Simulation summary

## 3R-CuAlO2
r2SCAN+rVV10 results
lattice constant a: 2.836 Å
lattice constant c: 16.921 Å
experimental value: a = 2.864, c = 16.95 Å (rhombohedral)

## α-GeSe
r2SCAN+D3 results
remark: D3 may have made this false
lattice constant a: 11.006 Å
lattice constant b: 3.790 Å
lattice constant c: 4.591 Å
experimental value: a = 10.84 Å (orthorhombic layered alpha phase, powder, Pnma setting, X-ray diffraction reference card, on the paper's own axes)

## chalcopyrite AgInTe2
PBE results
lattice constant a: 6.569 Å
lattice constant c: 12.997 Å
experimental value: a = 6.42, c = 12.59 Å (chalcopyrite, 298 K)

## demicheleite-(I) (BiSI) [Pnma, No. 62]
B3LYP results
remark: it relaxed far from the starting structure
lattice constant a: 9.537 Å
lattice constant b: 4.299 Å
lattice constant c: 12.412 Å
experimental value: a = 8.516, b = 4.176, c = 10.264 Å (powder, 300 K, synchrotron XRD, on the paper's own axes)

## FeB-type LaSi [Pnma, No. 62]
r2SCAN results
lattice constant a: 8.505 Å
lattice constant b: 4.011 Å
lattice constant c: 6.074 Å
experimental value: a = 8.38, b = 3.99, c = 6.02 Å (diffraction, on the paper's own axes)

## Cs2PdSe8 [I41/acd, No. 142]
HSE06 results
lattice constant a: 15.268 Å
lattice constant c: 13.432 Å

## CaSiN2 [Pbca]
PBEsol results
lattice constant a: 5.106 Å
lattice constant b: 10.161 Å
lattice constant c: 14.790 Å
experimental value: a = 5.123, b = 10.207, c = 14.823 Å (150 K, X-ray diffraction, on the paper's own axes)

## CrF2 [P21/c, No. 14]
HSE06+D3 results
remark: D3 may have made this false
lattice constant a: 3.544 Å
lattice constant b: 4.666 Å
lattice constant c: 5.513 Å
cell angle β: 122.21 degrees
experimental value: a = 3.505 Å (diffraction cell quoted from ICSD 31827, on the paper's own axes)

## KLuW2O8 [C2/c]
MS2 results
lattice constant a: 10.609 Å
lattice constant b: 10.252 Å
lattice constant c: 7.467 Å
cell angle β: 130.79 degrees
experimental value: a = 10.576, b = 10.214, c = 7.487 Å (single crystal, single-crystal X-ray diffraction, on the paper's own axes)

## orthorhombic YTiO3
vdW-DF2 results
lattice constant a: 5.795 Å
lattice constant b: 7.801 Å
lattice constant c: 5.424 Å
experimental value: a = 5.679 Å (293 K, diffraction, on the paper's own axes)

## Cs3Nb2AsSe11 [Cc, No. 9]
vdW-DF2 results
lattice constant a: 16.008 Å
lattice constant b: 14.315 Å
lattice constant c: 10.603 Å
cell angle β: 98.67 degrees

## Ba8Sn4S15 [Pca21, No. 29]
r2SCAN+D4 results
lattice constant a: 28.821 Å
lattice constant b: 8.556 Å
lattice constant c: 25.496 Å